First-principles data

1. CaCu5-type Cu5Y, -1% (0001) biaxial strain: DFT-LDA average volume per atom 13.7 Å³ per atom; vs lab value: unstrained Cu5Y (P6/mmm): volume 14.76 Å³/atom (diffraction)
2. KRbAu2O4 (Amm2): MACE-MPA-0+D3(BJ) (machine-learned potential) (remark: doubtful: it relaxed to a cell whose proportions differ from the given one's by over 8%) ΔE_f -0.92 eV/atom
3. FeCo2Pt (Cm), +0.75% uniaxial strain along [001]: SevenNet-l3i5 (machine-learned potential) strain energy 0.598 meV atom⁻¹, σ_uniaxial (tensile > 0) 2.065 GPa
4. GeSi7C7Sn (P3m1, trigonal): DFT-LDA density of states within about 0.4 eV of the Fermi energy 0.139 states/eV per atom
5. Co3Ti3Ge2Si (P-6, hexagonal), -2% (0001) biaxial strain: GGA-PBEsol average volume per atom 12.8 Å³ per atom
6. Mo2WN3 (C2/m, monoclinic): SevenNet-0 (machine-learned potential) ΔE_f -0.41 eV/atom
7. FeMoPPb (Pm, monoclinic): vdW-DF-C09 theoretical electronic band gap 0.00 eV
8. W2HfTaN4 (Cm, monoclinic): WC density of states within about 0.4 eV of the Fermi energy 0.267 states/eV per atom
9. HfZrGe2O8 (I-4), -2% biaxial strain in the (001) plane: GGA-PBE mean in-plane stress (negative in compression) -9.600 GPa
10. ZrSi3C2Ge2 (P3m1, trigonal): PET-OMAD-S (machine-learned potential) ΔE_f 0.02 eV/atom
11. nickel tungstate (P2/c, monoclinic), -2.4% [100] uniaxial strain: GGA-PBE CBM effective mass 0.90 mₑ
12. aluminum nitride (F-43m, cubic), +2% (111) biaxial strain: GGA-PBEsol average volume per atom 10.8 Å³ per atom; vs lab value: unstrained AlN (P63mc): volume 10.43 Å³/atom (diffraction)